Compound	Symmetry	System	Method	Remark	Result	experiment
orthorhombic strontium stannate	Pnma, No. 62	ε_[010] = -1%, uniaxial	MACE-MPA-0 (machine-learned potential)	-	volume 13.7 Å³/atom	unstrained SrSnO3 (Pnma): volume 13.07 Å³/atom (diffraction)
Li2VSe2	P-4m2	+6.75% shear strain between [001] and [100]	HSE06 hybrid DFT	-	net moment 0.60 μB/atom	-
A-type Lu2O3	P-3m1	-	HSE06@PBE	-	calculated band gap 5.81 eV	Lu2O3 (Ia-3): band gap 5.5 eV
Cr2Al3Si	Fd-3m	-	DFT (PBE)	-	net moment 0.56 μB/atom	-
Co1 F6 Ti1	Fm-3m, No. 225	in the CoZrF6 lattice	r2SCAN+rVV10	doubtful: the run may have ended in a false, metastable or unconverged electronic or spin state	density of states within about 0.2 eV of the Fermi level 0.946 states/eV per atom	-
Al5 In1 Sb6	C222, No. 21	ε_[100] = +2.4%, uniaxial	DFT (PBEsol)	-	longest distance from Al to its first shell of neighbours 2.693 Å; mean transverse strain -0.779 %	-
SiC (silicon carbide)	P3m1, No. 156	-	DFT (PBEsol)	-	energy of formation -0.27 eV/atom	SiC (F-43m): formation enthalpy -73.1 kJ/mol (give or take 0.033, at 298 K)
Al1 Ga3 In1 P5	R3m, No. 160	-	PBEsol0	-	calculated band gap 2.53 eV	-
ordered HfSi0.5Ge0.5	Pmmm, No. 47	in the Ti2SiGe lattice	r2SCAN meta-GGA	doubtful	mean Fermi velocity 6.021 10⁵ m/s	-
ordered FeGe0.25Si0.75	R3, No. 146	+3% (0001) biaxial strain, out-of-plane dimension fixed	DFT (PBE)	-	mean distance to the nearest neighbour 2.330 Å; shortest distance from Si to its first shell of neighbours 2.327 Å; longest distance from Si to its first shell of neighbours 2.880 Å	-
Ba1 Cu1 O4 Pb1	I4mm, No. 107	-	DFT (PBE)	doubtful: it includes the strain energy of another functional's geometry	energy of formation -1.20 eV/atom	-
P2O3 (diphosphorus trioxide)	Fd-3m, No. 227	-	r2SCAN+D4	-	mean electron mass 2.69 m_e	-
Ba2 Hf2 O5 S1	Pmmm, No. 47	6 GPa	DFT (PBE)	-	longest distance from O to its first shell of neighbours 2.342 Å; change in volume -4.184 %	-
Ta3Si3CGe5	P3m1	-	PET-OMat-S (machine-learned potential)	-	energy of formation 0.35 eV/atom	-
Cd1 Mn1 Te2	Cm, No. 8	ε_[010] = +3.6%, uniaxial	DFT (PBEsol)	-	longest distance from Mn to its first shell of neighbours 2.724 Å; mean transverse strain -1.371 %	-
NbP (niobium phosphide)	P-6m2, No. 187	biaxial ε∥ = -0.75%, (10-10) plane	optB88-vdW	-	volume 16.2 Å³/atom	-
Ru5Co	P-3m1	+3% biaxial strain in the (0001) plane, other dimensions held	DFT (PBE)	-	density of states within about 0.4 eV of the Fermi level 1.053 states/eV per atom; spin polarisation near the Fermi level -8.17 %; largest spin moment on one atom 1.366 μB; energy relative to the unstrained cell 46.54 meV/atom; mean in-plane stress, positive in tension 17.37 GPa	-
Ni3CoN	R3m	-	revTPSS	-	density of states within about 0.2 eV of the Fermi level 1.172 states/eV per atom; spin polarisation near the Fermi level -26.92 %; largest spin moment on one atom 0.911 μB	-
Ca1 Cd1 Mg2 Se4	Cm, No. 8	biaxial ε∥ = +3%, (001) plane	GLLB-SC	-	mean electron mass 0.24 m_e	-
C2 Si1 Ti1	P3m1, No. 156	biaxial ε∥ = -1%, (0001) plane	DFT (PBEsol)	-	volume 11.4 Å³/atom	-
Bi4 Ca1 Cu2 Sr1	P4mm, No. 99	-	SevenNet-0 (machine-learned potential)	-	energy of formation -0.37 eV/atom	-
ordered Zr0.5Hf0.5Ge	Pmmn, No. 59	in the ZrTiGe2 lattice	DFT (PBE)	-	density of states within about 0.4 eV of the Fermi level 0.397 states/eV per atom	-
Ta1 Te4 W1	P-6m2, No. 187	-	rev-vdW-DF2	-	lattice constant a 3.618 Å; lattice constant c 14.01 Å; density 9.154 g/cm³; mean distance to the nearest neighbour 2.771 Å	-
LaC2 (lanthanum dicarbide)	I4/mmm, No. 139	in the YC2 lattice	DFT (PBEsol)	without LO-TO splitting	top optical phonon 1747 cm-1	-